Lattice constant a: calculated and measured

Bi3Se4 (R-3m). Experiment gives 4.23 Å (rhombohedral, related to tetradymite, hexagonal axes, electron diffraction), 4.29 Å and 4.22 Å (diffraction). Calculations give 4.324 Å with PBE+D3(BJ), 4.321 Å with r2SCAN+D3(BJ) and 4.325 Å with r2SCAN+rVV10.

HO (P41212). Measurements give 4.06 Å (tetragonal). Calculations give 3.233 Å with r2SCAN+D3(BJ).

ThHg3 (P63/mmc). Measurements give 6.716 Å (Ni3Sn type). Calculations give 6.799 Å with DFT (r2SCAN).

CaNi3 (R-3m). Measurements give 5.044 Å (trigonal PuNi3 type, single crystal, powder XRD), 5.03 Å (rhombohedral, may contain small amounts of adjacent phases, X-ray diffraction) and 5.052 Å (trigonal, hexagonal setting, powder, X-ray diffraction). Calculations give 4.95 Å with DFT (r2SCAN).

SmRu2Si2 (I4/mmm). Experiment gives 4.171 Å (diffraction). Calculations give 4.157 Å with DFT-PBEsol.

Sc3BSn (Pm-3m). In the lab it is 4.571 Å (diffraction). Calculations give 4.647 Å with DFT (r2SCAN), 4.654 Å with DFT-PBE and 4.604 Å with DFT-PBEsol.

CsYbS2 (P63/mmc). Experiment gives 4.022 Å. Calculations give 4.058 Å with DFT (r2SCAN) and 4.009 Å with hybrid DFT (HSE06).

L12 PtNi3 (Pm-3m). Experiment gives 3.646 Å (295 K). Calculations give 3.623 Å with DFT (r2SCAN), 3.655 Å with DFT-PBE and 3.6 Å with DFT-PBEsol.